Simulation summary

Mg2Si (magnesium silicide) (P63/mmc, no. 194) | HSE06 | theoretical bandgap: 0.00 eV [experiment: Mg2Si (Fm-3m): band gap = 0.77 eV (extrapolated to 0 K)]